Computed values

Calculations on Sn3CoBa (space group I4mm) (+1.2% shear strain between [110] and [001]) with DFT-PBEsol yield a computed energy gap of 0.00 eV.
Calculations on Mn2MgO8 (space group P-3m1) with r²SCAN+D3(BJ) yield a cell parameter a of 5.544 Å, a c-axis lattice parameter of 5.603 Å, a calculated density of 2.919 g/cm³ and an average nearest-neighbor distance ⟨d_NN⟩ of 1.629 Å.
With SevenNet-0 (machine-learned potential), we obtain for Ag7Cu (space group I4/mmm) (remark: doubtful) a heat of formation of 0.04 eV per atom.
With rev-vdW-DF2, we obtain for W6TaHfS12Se4 (space group Imm2) (at 0.5 GPa) a N(E) within ~0.4 eV of E_F of 0.191 states/eV per atom.
Calculations on Mo3W2Ta3 (space group Pmmm) (-1% biaxial strain in the (001) plane) with MN15-L yield a N(E) within ~0.2 eV of E_F of 0.491 states/eV per atom.
Calculations on ScInBrI3 (space group P1) with optB88-vdW yield a hole effective mass m_h* harmonically averaged over directions of 1.042 m₀.
Calculations on BaSrLaFeO6 (space group F-43m) with PBEsol+SOC (remark: not the ground state) yield a maximum site-projected spin moment of 2.385 μB and a maximum absolute local orbital moment of 0.006 μB.
With DFT-PBEsol, we obtain for SnTi3 (space group Pm-3m) (+0.8% biaxial strain in the (001) plane) (remark: doubtful: the average over energy may be far from the value at the Fermi level itself, and can even change the other way) a N(E) within ~0.2 eV of E_F of 1.446 states/eV per atom.
With BEEF-vdW, we obtain for GaInTe3 (space group R3m) a volume of 30.6 Å³/atom.
With DFT-PBEsol, we obtain for bcc elemental iron (space group Im-3m) (+3% biaxial strain in the (110) plane, other dimensions held) a N(E) within ~0.2 eV of E_F of 0.970 states/eV per atom, a Fermi velocity averaged over the Fermi surface of 3.904 10⁵ m/s, an electron spin polarization in an energy window around E_F of 43.33 %, a maximum site-projected spin moment of 2.208 μB, a magnetocrystalline anisotropy energy E_MCA (positive favors an easy axis) of -0.012 meV atom⁻¹ and a magneto-crystalline anisotropy energy (MAE) per volume (positive values favour an easy axis) of -0.172 MJ/m³. Measurements on unstrained Fe (Im-3m) find a magnetic anisotropy constant of 0.048 MJ/m³ (298 K). Measurements on unstrained Fe (bcc, Im-3m) find an ordered moment of 2.22 μB (for Fe, polarised neutron diffraction).
With DFT-PBEsol, we obtain for Pt6MoNb (space group P4/mmm) (-1.5% biaxial strain in the (001) plane, other dimensions held) a magnetic moment per atom of 0.31 Bohr magnetons per atom.
With PET-OMAD-S (machine-learned potential), we obtain for GaAl4P4As (space group R3m) a heat of formation of -0.50 eV per atom.
With mBEEF, we obtain for InLuSr2Te4 (space group P2/m) a computed E_g^dir of 0.849 eV.
Calculations on monoclinic wolframite-type cupric tungstate (space group P2/c) with DFT (LDA) (remark: not the ground state) yield a magnetic moment per atom of 0.00 Bohr magnetons per atom.
With DFT (LDA), we obtain for NbSc2LiO6 (space group R3) a volume of 11.0 Å³/atom.
Calculations on Bi3In3Se7S (space group R3m) with DFT-r2SCAN yield a computed energy gap of 0.00 eV.
Calculations on HfTi3Co2Au2 (space group Cm) (at 15 GPa) with DFT-r2SCAN yield a volume of 14.5 Å³/atom.
Calculations on ordered In0.5Ga0.5P (space group P3m1) (+0.75% biaxial strain in the (0001) plane) with GLLB-SC yield a conduction-band effective mass of 0.12 m₀. Experimentally, In0.5Ga0.5P (alloy, F-43m) has an electron mass of 0.092 m_e (film, optically detected cyclotron resonance).
With CHGNet 0.3.0+D3(BJ) (machine-learned potential), we obtain for CdI2-type hafnium(IV) sulfide (+1% uniaxial strain along [0001]) an energy relative to the unstrained structure of 0.046 meV atom⁻¹ and a uniaxial stress (+ tensile, − compressive) of 0.185 GPa.
With DFT-r2SCAN, we obtain for Cu7PtAu (space group Imm2) a computed energy gap of 0.00 eV.
With SG4, we obtain for Zn3PtBa (space group Pm-3m) a volume of 23.0 Å³/atom.
With rev-vdW-DF2, we obtain for HgF (dimercury difluoride) (space group F-43m) a N(E) within ~0.2 eV of E_F of 0.419 states/eV per atom, a Fermi velocity averaged over the Fermi surface of 5.827 10⁵ m/s and an energy per atom referenced to the I4/mmm structure of 400.4 meV atom⁻¹.
Calculations on Tl2Fe3Ti (space group P4/mmm) with DFT-PBEsol yield a volume of 15.5 Å³/atom.
Calculations on MoTiCN (space group P4/mmm) with DFT-r2SCAN yield a min. optical phonon freq. at Γ (imag. as negative) of 178.1 cm^-1.